* tetragonal Al2Mo5W (#115), neutral W monovacancy (V_W), 32-atom cell: HSE06 density of states within about 0.4 eV of the Fermi level 0.410 states/eV per atom
* ScTi2Co3 (P4/mmm), Fe substituting for Co (13-fold site), 1 in 12: r²SCAN (remark: doubtful) density of states within about 0.4 eV of the Fermi level 0.434 states/eV per atom, spin polarisation near the Fermi level 58.98 %, net spin moment of the cell 7.355 μB, largest spin moment on one atom 1.385 μB
* hexagonal AgAl2AuO4(11-20) slab (#187), 7.2 Å film: HSE06 electron affinity 3.19 eV
* tetragonal Ag5Al2(110) slab (#139), 8.7 Å film: HSE06 (remark: doubtful: it includes the strain energy of another functional's geometry) surface energy 0.90 J/m2
* Rb4BeP2, (11-20) film, about 9 Å thick (on the ordered crystal's own axes), with Mg for the outermost Be: PBEsol electron affinity 2.44 eV
* CuZnOS (P3m1): MACE-MPA-0 (machine-learned potential) elastic constant C44 20.76 GPa, Poisson's ratio (Hill average) 0.351, longitudinal speed of sound in a polycrystal 4.628 km/s, transverse speed of sound in a polycrystal 2.217 km/s, elastic Debye temperature 299.7 K
* ullmannite-type IrSbSe (P213), Ge substituting for Sb, 1 in 8: PBEsol calculated widest gap near the Fermi level 1.031 eV, calculated gap between filled and empty levels 0.000 eV
* hexagonal PtRu5 (#189), neutral Ru monovacancy (V_Ru) (next to 2 Pt and 10 Ru), 36-atom cell, Ru-rich: HSE06 (remark: doubtful: it includes the strain energy of another functional's geometry) defect formation energy 2.45 eV
* tetragonal Ir4RuW5(110) slab (#123), 7.8 Å film: HSE06 (remark: doubtful: it includes the strain energy of another functional's geometry) surface energy 3.83 J/m2
* tetragonal Hf3Si2 (#127), Nb substituting for Hf (Nb_Hf) (6-fold site), 8.33% Nb: MS0 density of states within about 0.4 eV of the Fermi level 0.604 states/eV per atom
* MoSSe (R3m), sheet, 4 layers: MS1 (remark: doubtful) ionization energy 4.67 eV
* GaHgITe, sheet: BLYP (remark: doubtful) electron affinity 4.32 eV
* tetragonal AuCa2Mg(110) slab (#123), 10.2 Å film: sX-LDA calculated band gap 0.00 eV
* orthorhombic Al6Ta3W2 (#65): r²SCAN mean distance from W to its 13 nearest neighbours 2.882 Å
* NbWMo3 (I4mm): HSE03+SOC density of states within about 0.2 eV of the Fermi level 0.342 states/eV per atom
* orthorhombic PtTa2W (#40): TPSS density of states within about 0.4 eV of the Fermi level 0.984 states/eV per atom
* monoclinic F4Zr (#14): PBEsol volume 12.0 Å³/atom; vs expt.: F4Zr (P42/m): volume 12.04 Å³/atom (293 K, diffraction)
* Al4As3Sb (P3m1), neutral Al interstitial, 64-atom cell, from the pure elements: r2SCAN+D3(BJ)-ATM+SOC (remark: doubtful: it includes the strain energy of another functional's geometry) defect formation energy 3.02 eV
* GeMn2O4, (010) film, about 14 Å thick: r²SCAN (remark: not the ground state) electron affinity 3.64 eV
* orthorhombic AgS4ScTi (#74), Ga substituting for Ti (Ga_Ti), 1 in 4: r²SCAN substitution energy 3.45 eV
* Mn4InCo7Si4 (Fd-3m), far pair: r²SCAN (remark: doubtful) interaction energy of the pair (negative for attraction) 0.132 eV
* monoclinic O6Si2Zr (#15): r²SCAN lattice constant a 9.901 Å, lattice constant b 9.202 Å, lattice constant c 5.373 Å
* In3Pt2, (0001) film, about 11 Å thick, with Zn for the outermost In: r²SCAN density of states within about 0.2 eV of the Fermi level 0.390 states/eV per atom
* rhombohedral InPSZn (#160): r2SCAN+D3(BJ) hole mass (harmonic mean over directions) 0.256 m_e
* tetragonal Al2LaY (#139): PBEsol density of states within about 0.4 eV of the Fermi level 0.443 states/eV per atom
* orthorhombic AsTaTe (#71): vdW-DF-C09 density of states within about 0.2 eV of the Fermi level 0.499 states/eV per atom
* cubic HfMgZn2 (#225), Cd substituting for Mg (Cd_Mg), 1 in 8: HSE06 substitution energy 0.37 eV
* monoclinic F5VZn (#15), O substituting for F (O_F) (site 1 of 3), 10% O: HSE06 lattice constant a 8.484 Å, lattice constant b 6.168 Å, lattice constant c 7.406 Å, mean distance from the doped site to its 3 nearest neighbours 2.012 Å, change in volume per atom -2.165 %
* CaNiCN (P4/nmm), (100) surface, 5.1 Å film: LDA (remark: doubtful) density of states within about 0.2 eV of the Fermi level 0.467 states/eV per atom
* trigonal NiPdSn2(11-20) slab (#164), 8.0 Å film: HSE06 work function 4.45 eV
* orthorhombic La2Pd2Pt(010) slab (#71), 13.3 Å film: HSE06 calculated band gap 0.00 eV
* hexagonal CuGa2Ti6 (#189): r²SCAN volume 16.1 Å³/atom